Mn5Si3O12 garnet: theory against experiment

### Lattice constant a
| source | value | notes |
|---|---|---|
| rev-vdW-DF2 | 11.82 Å | calculated |
| vdW-DF3-opt2 | 11.8 Å | calculated |
| vdW-DF-cx | 11.79 Å | calculated |
| AM05 | 11.78 Å | calculated |
| experiment | 11.85 Å | diffraction |

### Bulk modulus
| source | value | notes |
|---|---|---|
| r2SCAN | 153 GPa | calculated |
| B3LYP | 137 GPa | calculated |
| PET-OMat, Reuss's bound at 300 K, on a structure that the potential relaxed and DFT didn't | 134 GPa | calculated |
| r²SCANh | 158 GPa | calculated |
| r²SCAN+rVV10 | 166 GPa | calculated |
| rVV10 | 141 GPa | calculated |
| HSEsol | 161 GPa | calculated |
| LDA | 155 GPa | calculated |
| PBEsol, Reuss's bound at 300 K, on the crystal relaxed again in that | 137 GPa | calculated |
| r²SCAN0 | 165 GPa | calculated |
| PBE0 | 150 GPa | calculated |
| PBE | 132 GPa | calculated |
| r²SCAN+U, Reuss's bound at 300 K | 147 GPa | calculated |
| HSE06 | 149 GPa | calculated |
| experiment | 151.6 GPa | garnet, single crystal, K0' = 6.4, high-pressure X-ray diffraction |

### Volume
| source | value | notes |
|---|---|---|
| r2SCAN | 10.32 Å³/atom | calculated |
| r²SCAN0 | 10.16 Å³/atom | calculated |
| r²SCAN+D4 | 10.21 Å³/atom | calculated |
| LDA | 9.83 Å³/atom | calculated |
| PBE | 10.63 Å³/atom | calculated |
| HSE06 | 10.35 Å³/atom | calculated |
| PBE0 | 10.34 Å³/atom | calculated |
| rev-vdW-DF2 | 10.33 Å³/atom | calculated |
| PBEsol | 10.18 Å³/atom | calculated |
| B3LYP | 10.62 Å³/atom | calculated |
| SCAN | 10.25 Å³/atom | calculated |
| AM05 | 10.21 Å³/atom | calculated |
| vdW-DF3-opt2 | 10.28 Å³/atom | calculated |
| vdW-DF-cx | 10.23 Å³/atom | calculated |
| experiment | 10.40 Å³/atom | diffraction |